Computed values

TiHf2N (space group R-3m) by DFT (r2SCAN) => volume 16.3 Å³ per atom
larsenite (ZnPbSiO4) by DFT (r2SCAN) => volume 14.1 Å³ per atom [measured: volume 14.13 Å³/atom (diffraction)]
Ti15Sr8Ba8GeO48 (space group Imm2) by r2SCANh => volume 12.3 Å³ per atom
TiCu2Cs2Te4 (space group C222) by r2SCAN+rVV10 => volume 31.9 Å³ per atom
MnGe2I6 (space group P-31m) by r2SCAN+U+rVV10 => volume 35.0 Å³ per atom
ordered HgTe0.875Se0.125 (space group F-43m) by r2SCAN+rVV10 => volume 34.0 Å³ per atom
SnPd3Mn2 (space group C2/m) by DFT (r2SCAN) => volume 15.9 Å³ per atom
PdTi3O (space group I4/mcm) by DFT (r2SCAN) => volume 13.7 Å³ per atom
La8NbV7O32 (space group P1) by hybrid DFT (HSE06) => volume 14.0 Å³ per atom
SnCs2Ge3O9 (space group P63/m) by hybrid DFT (HSE06) => volume 16.4 Å³ per atom [measured: volume 16.06 Å³/atom (diffraction)]
ZnGa2SiAs4 (space group I-42m) by r2SCAN+rVV10 => volume 21.9 Å³ per atom
Zr2V2C3 (space group Pm) by DFT (r2SCAN) => volume 12.3 Å³ per atom
In3YN4 (space group Cm) by DFT (r2SCAN) => volume 16.2 Å³ per atom
SnCa7N6 (space group Ibam) by DFT (r2SCAN) => volume 16.9 Å³ per atom
AgSr4Ba11O16 (space group I4/mmm) by r2SCAN0 => volume 19.6 Å³ per atom
Cu2Ni3Tb (space group P6/mmm) by DFT (r2SCAN) => volume 13.6 Å³ per atom